With r²SCAN, we obtain for vanadium replacing tantalum (next to 12 Co) in Ta3RhCo8 (P2/m) (sublattice concentration 1/6) a unit cell dimension a of 5.119 Å, a b-axis length of 3.613 Å, a cell length c of 8.078 Å, an average bond length at the dopant site (12 nearest neighbors) of 2.498 Å and a relative change in mean atomic volume of -1.471 %.
With r²SCAN, we obtain for SnGeSi10 (P3m1) a unit cell dimension a of 3.926 Å and a cell length c of 19.27 Å.
Calculations on Co substituting for Ir in CaMg4Ir (Pmma) (1 in 4) with r²SCAN yield a unit cell dimension a of 8.654 Å, a b-axis length of 4.228 Å, a cell length c of 7.507 Å, an average bond length at the dopant site (9 nearest neighbors) of 2.718 Å and a relative change in mean atomic volume of -0.764 %.
Calculations on CdZnIn4O8 (C2/m) with r²SCAN yield a unit cell dimension a of 11.01 Å, a b-axis length of 6.450 Å and a cell length c of 6.330 Å.
Calculations on niobium replacing magnesium (site 2 of 2) in Mg2SiO4 (P-3m1) (sublattice concentration 1/12) with HSE yield a unit cell dimension a of 5.974 Å, a cell length c of 4.818 Å, an average bond length at the dopant site (6 nearest neighbors) of 2.223 Å and a relative change in mean atomic volume of 2.146 %.
With r²SCAN, we obtain for lithium replacing silver in AgCu6 (I4/mmm) (sublattice concentration 1/5) a unit cell dimension a of 2.591 Å, a cell length c of 25.31 Å, an average bond length at the dopant site (12 nearest neighbors) of 2.649 Å and a relative change in mean atomic volume of -1.468 %.
With GGA-PBEsol, we obtain for Mg6FeO8 (Fm-3m) a unit cell dimension a of 8.353 Å.
With r²SCAN, we obtain for W3P (C2) a unit cell dimension a of 10.94 Å, a b-axis length of 9.824 Å and a cell length c of 4.822 Å.
Calculations on In2Ga6N7Sb (Pm) with GGA-PBEsol yield a unit cell dimension a of 5.297 Å, a b-axis length of 3.214 Å and a cell length c of 13.50 Å.
Calculations on Mg2Cd2S3Te (Cmmm) with GGA-PBEsol yield a unit cell dimension a of 7.780 Å, a b-axis length of 11.02 Å and a cell length c of 3.865 Å.
Calculations on shandite-type Rh3In2S2 with r²SCAN yield a unit cell dimension a of 5.634 Å, a cell length c of 13.61 Å, a density of 8.023 g/cm³, an average nearest-neighbor distance of 2.436 Å and an average nearest-neighbor distance around In (CN = 6) of 2.804 Å. Experiment gives it a = 5.588 Å (293 K, X-ray diffraction).
Calculations on SrFeN2 (P21/c) with r²SCAN yield a unit cell dimension a of 5.950 Å, a b-axis length of 7.759 Å, a cell length c of 5.440 Å, a density of 5.017 g/cm³, an average nearest-neighbor distance of 1.960 Å and a lattice parameter β (conventional cell) of 115.3 degrees.
With r²SCAN, we obtain for Au3In2Sb2 (P-1) a unit cell dimension a of 4.419 Å, a b-axis length of 6.842 Å, a cell length c of 6.880 Å, a density of 10.49 g/cm³, an average nearest-neighbor distance of 2.744 Å and an average nearest-neighbor distance around Au (CN = 7) of 2.855 Å.
Calculations on sulfur replacing oxygen in BeO (F-43m) (sublattice concentration 1/27) with r²SCAN yield a unit cell dimension a of 3.842 Å, an average bond length at the dopant site (4 nearest neighbors) of 1.908 Å and a relative change in mean atomic volume of 3.675 %.
Calculations on orthorhombic perovskite MgTiO3 (Pnma) with HSE yield a unit cell dimension a of 5.254 Å, a b-axis length of 7.384 Å, a cell length c of 5.033 Å, a density of 4.088 g/cm³, an average nearest-neighbor distance of 1.963 Å and an average nearest-neighbor distance around Ti (CN = 6) of 1.948 Å. Experimentally, MgTiO3 (hexagonal, R-3) has a density of 3.85 g/cm³ (298 K).
With r²SCAN, we obtain for sodium replacing calcium in CaGeO3 perovskite (Pnma) (sublattice concentration 1/8) a unit cell dimension a of 5.274 Å, a b-axis length of 7.446 Å, a cell length c of 5.260 Å, an average bond length at the dopant site (8 nearest neighbors) of 2.517 Å and a relative change in mean atomic volume of -0.275 %.